DFT results

compound	space group	case	functional	remark	result	expt.
orthorhombic ordered Sn0.5Si0.5O2	Cmmm	(010) biaxial strain, ε = -1.5%	DFT-PBEsol	without LO-TO splitting	highest optical phonon frequency at Γ 864 1/cm	-
Al2PAs	P3m1	+3.6% shear strain between [0001] and [1-100]	DFT-PBEsol	-	direction-averaged hole mass mh (harmonic mean) 0.345 m_e; energy relative to the unstrained structure 2.911 meV/atom; σ_shear 1.196 GPa	-
orthorhombic chromium(III) vanadate (CrVO4)	Cmmm	under uniaxial strain of -3% in the [001] direction	DFT-r2SCAN	-	DOS near EF (about ±0.2 eV) 0.306 states/eV per atom; electron spin polarization in an energy window around EF 99.96 %; max. atomic spin moment ms 2.469 Bohr magnetons	unstrained CrVO4 (CrVO4 type, Cmcm): ordered moment = 2.1 μB (for Cr, neutron diffraction)
Na4AgCl5	Immm	-1.5% uniaxial strain along [010]	DFT-PBE	-	mean atomic volume 22.6 Å3/atom	-
Cr2Te3	P-31c	-	PET-OMat-S (machine-learned potential)	-	mean atomic volume 25.3 Å3/atom	volume = 24.27 Å³/atom (diffraction)
TiSTe	-	two-dimensional (2D) nanosheet	DFT-PBE	doubtful	work function 5.02 eV	-
cubic VMoSi	F-43m	-	MACE-MPA-0 (machine-learned potential)	without LO-TO splitting	highest optical phonon frequency at Γ 258 1/cm	-
tetragonal Si2CGe	P-4m2	under uniaxial strain of +2% in the [110] direction	DFT-PBE	-	mean atomic volume 15.6 Å3/atom	-
Pb4C3Ge	P-4m2	+3% biaxial strain in the (001) plane	revPBE+D3(BJ)	-	DOS near EF (about ±0.2 eV) 0.220 states/eV per atom; average of the two in-plane principal stresses (tension taken as positive) 2.095 GPa	-
cubic ZrCu	Pm-3m	(111) biaxial strain, ε = +2%	DFT-r2SCAN	-	average Fermi velocity 2.861 10⁵ m/s	-
TiNbO4	Cmmm	-	DFT-r2SCAN	doubtful: it includes the strain energy of another functional's geometry	formation energy per atom -3.09 eV per atom	-
monoclinic molybdenum diphosphide (MoP2)	C2/m	-	DFT-r2SCAN	-	DOS near EF (about ±0.2 eV) 0.204 states/eV per atom	-
rhombohedral Ga3InAsSb3	R3m	-	DFT-PBE	-	a 8.765 Å; lattice constant c 10.76 Å; ρ 5.317 g/cm3; mean NN distance 2.624 Å	-
MgZnO2	P3m1	-1% biaxial strain in the (0001) plane	MACE-MPA-0 (machine-learned potential)	-	mean atomic volume 12.1 Å3/atom	-
orthorhombic Cr2MoGe6	C222	-	DFT-PBE	-	formation energy per atom 0.04 eV per atom	-
hexagonal Pb2V	P6_222	-	WC	doubtful: it includes the strain energy of another functional's geometry	formation energy per atom 0.56 eV per atom	-
orthorhombic ordered Ga0.75Al0.25As	Pmm2	(100) biaxial strain, ε = -1%	HSE06@PBE	-	calculated min. direct gap 1.637 eV	Ga0.75Al0.25As (alloy, F-43m): band gap = 1.81 eV (film, 300 K, direct, reflectivity)
rhombohedral ordered Sn0.5Ge0.5P	R3m	-	PBE+D3(BJ)	without LO-TO splitting	highest optical phonon frequency at Γ 410 1/cm	-
tetragonal AlRuLa2O6	P4/mmm	-	DFT-r2SCAN	-	DOS near EF (about ±0.2 eV) 0.258 states/eV per atom	-
monoclinic Ag2Sb2S3Te3	Cm	at the lattice parameters of Ag2P2S3Te3	PBE+D3(BJ)	-	D(EF) 0.433 states/eV per atom	-
α-gallia	-	(0001) biaxial strain, ε = +1.2%	HSE06@PBE	-	calculated min. direct gap 4.415 eV	unstrained Ga2O3 (α (corundum), R-3c): smallest direct gap = 5.3 eV
trigonal Ga4TeSeS2	P3m1	(0001) biaxial strain, ε = +1.6%	vdW-DF2	doubtful: the gap is so narrow that the bands may be inverted	CBM effective mass 0.08 m_e	-
antifluorite dilithium telluride	Fm-3m	under uniaxial strain of -1.5% in the [001] direction	HSE06@PBE	-	calculated min. direct gap 4.023 eV	-
monoclinic ordered Ga0.25Al0.75As	P2/m	-	PBE+D3	-	DOS near EF (about ±0.2 eV) 0.309 states/eV per atom	-